According to PET-OMat-S+D3(BJ) (machine-learned potential), ordered Rb0.4Na0.6Br (C2/m) has an incompressibility of 17 GPa.
According to PET-OMat-S (machine-learned potential), Co5Pd3 (R3m) has a volume of 12.8 Å³/atom.
According to PBEsol, MgCu2-type Fe2Zr ((001) in-plane biaxial strain of -1.5%, no out-of-plane cell relaxation) has a density of states N(E) averaged over approximately E_F ± 0.2 eV of 1.014 states/eV per atom, a spin polarization around the Fermi energy of -17.30 %, a largest local magnetic moment (spin contribution) of 1.611 μ_B, a strain-induced change in total energy of 8.080 meV atom⁻¹ and a mean in-plane stress σ_∥ (positive = tensile) of -6.051 GPa. As measured, Fe2Zr (Fd-3m) has an ordered moment of 2.11 μB (for Fe, leaving out a diffuse negative magnetisation, at 4.2 K, by polarised neutron diffraction, on a single crystal).
At the PBEsol level, ordered AlAs0.75Sb0.25 (I-42m) shows an electron effective mass of 0.17 m₀.
At the PBEsol level, AlCuTe4Zn2 (Aem2) shows a calculated bandgap of 0.93 eV.
According to HSE06, YRh3B2 (P6/mmm) has a volume of 12.9 Å³/atom.
According to PBEsol, AlLuS4Zn (I-4) has an electron effective mass of 0.76 m₀.
At the sX-LDA level, Au2InS4Sc (P222_1) shows a calculated bandgap of 2.05 eV.
According to LDA, Bi2Cl8Hg3S2 (C2/m) (+1.6% (100) biaxial strain) has an electron effective mass of 1.21 m₀.
At the PBEsol+DMFT level, CoGeTa (P-43m) shows a largest paramagnetic-state d-shell local moment at long times of 0.059 μ_B, a largest unscreened (instantaneous) d-shell local moment of 1.426 μ_B and a quasiparticle mass enhancement 1/Z of 1.096.
At the r2SCAN level, Ni4Pd5 (Immm) shows a density of states N(E) averaged over approximately E_F ± 0.2 eV of 0.921 states/eV per atom, a spin polarization around the Fermi energy of -70.23 % and a largest local magnetic moment (spin contribution) of 1.010 μ_B.
At the CHGNet 0.3.0 (machine-learned potential) level, NiRu3 (Pmm2) (+0.75% (001) biaxial strain) shows a volume of 13.3 Å³/atom.